Computed values

At the BLYP level, ordered Au3Ta0.5Nb0.5S4 (P-4m2) shows an electron effective mass m* of 0.23 m₀. At the PET-OMat-S (machine-learned potential) level, Cd1 N1 Zr2 (Cmcm) (remark: without LO-TO splitting) shows a maximum zone-center phonon frequency (no LO-TO splitting) of 515 cm^-1. According to GGA-PBEsol, ordered Cs0.5K0.5HO (P1) has a one-third of the trace of the high-frequency dielectric tensor of 2.806 and a direction-averaged n(0) of 1.675. At the HSE12 level, PbSi7C8 (F-43m) shows a theoretical band gap of 2.55 eV. At the PET-OMat-S+D3(BJ) (machine-learned potential) level, Hg5 Mg1 Se2 Te4 (Cm) (pressure: 2 GPa) (remark: without LO-TO splitting) shows a maximum zone-center phonon frequency (no LO-TO splitting) of 299 cm^-1. At the GAM level, C1 Ta1 V1 (P31m) shows a V/N of 12.2 Å³/atom. According to PET-MAD-S 1.6 (machine-learned potential), Mo3Ge4Si2 (C222) (remark: without LO-TO splitting) has a maximum zone-center phonon frequency (no LO-TO splitting) of 373 cm^-1. According to r²SCAN, ilmenite-type MgGeO3 (R-3) has a ρ of 4.967 g/cm3, a mean nearest-neighbour (NN) spacing of 1.897 angstrom, a lattice parameter a of 4.945 angstrom, a cell parameter along the c axis of 13.73 angstrom and a mean nearest-neighbour (NN) distance of germanium for a coordination number of 6 of 1.909 angstrom. When it is measured, the density is 4.97 g/cm³ (ilmenite) and a = 4.937, c = 13.741 Å (298 K, X-ray powder diffraction). At the rVV10 level, Se6 Sn2 Ti1 (C2/m) (biaxial ε∥ = -1%, (001) plane) shows a V/N of 25.4 Å³/atom. According to rVV10, Po1 Se2 (C2/m) (remark: doubtful: it relaxed to a cell whose proportions differ from the given one's by over 8%) has a Voigt–Reuss–Hill shear modulus of 18.85 GPa, an E_VRH of 47.92 GPa and a VRH Poisson's ratio of 0.271. At the GGA-PBEsol level, Ca1 Pd2 Sn1 (R-3m) shows a stiffness matrix element C13 of 23.65 GPa, a stiffness matrix element C33 of 32.16 GPa, a stiffness matrix element C44 of 25.13 GPa, a direction-averaged Drude plasma frequency of 6.312 eV, an in-plane Drude plasma frequency of 6.840 eV and a Drude plasma energy ħω_p along the c axis of 5.095 eV. At the r²SCAN level, ordered Al0.5In0.5GaS2Se (P1) shows a V/N of 24.1 Å³/atom. According to LDA, Be1 Mg3 S1 Te3 (R3m) has a heat of formation of -0.82 eV atom⁻¹. According to Stillinger-Weber (force field), ordered Cd0.2Zn0.8S0.4Te0.6 (R3m) (biaxial ε∥ = -1.6%, (10-10) plane) (remark: without LO-TO splitting) has a maximum zone-center phonon frequency (no LO-TO splitting) of 424 cm^-1. According to revTPSS, Mg2Y (I4/mmm) has a theoretical band gap of 0.00 eV. According to GGA-PBEsol, Ag1 Cu5 O2 (Cm) has a heat of formation of -0.17 eV atom⁻¹. At the LDA level, ordered Ga0.25Al0.75As (P-3m1) shows a density of electronic states g(E) within roughly 0.2 eV on either side of the Fermi level of 0.294 states/eV per atom. According to r²SCAN, L12 PtPd3 (Pm-3m) (remark: without LO-TO splitting) has a maximum zone-center phonon frequency (no LO-TO splitting) of 216 cm^-1. At the HSE06+D3(BJ) level, As1 F1 O1 (P2_1) shows a V/N of 17.0 Å³/atom. According to r²SCAN, Al1 Au1 Nb1 (P-6m2) has a density of electronic states g(E) within roughly 0.2 eV on either side of the Fermi level of 0.592 states/eV per atom, a mean Fermi velocity ⟨vF⟩ of 2.916 10⁵ m/s, a direction-averaged Drude plasma frequency of 3.037 eV, an in-plane Drude plasma frequency of 3.149 eV, a Drude plasma energy ħω_p along the c axis of 2.797 eV and a ⟨ρλ⟩ (orientational average) of 16.80 10⁻¹⁶ Ω m². At the GGA-PBEsol level, Al2 As1 Ga2 N3 (Cmm2) (constrained to the Ga2Al2N3P lattice) (remark: without LO-TO splitting) shows a maximum zone-center phonon frequency (no LO-TO splitting) of 599 cm^-1. According to r²SCAN, ordered Al0.6Ga0.4P0.2As0.8 (Imm2) (remark: without LO-TO splitting) has a maximum zone-center phonon frequency (no LO-TO splitting) of 426 cm^-1. At the HSE06 level, Ta8Si3C (P-3m1) shows a heat of formation of -0.09 eV atom⁻¹. At the GW (G0W0 from r²SCAN) level, Cd1 Mg1 O7 Zn5 (Cm) shows a theoretical band gap of 2.27 eV.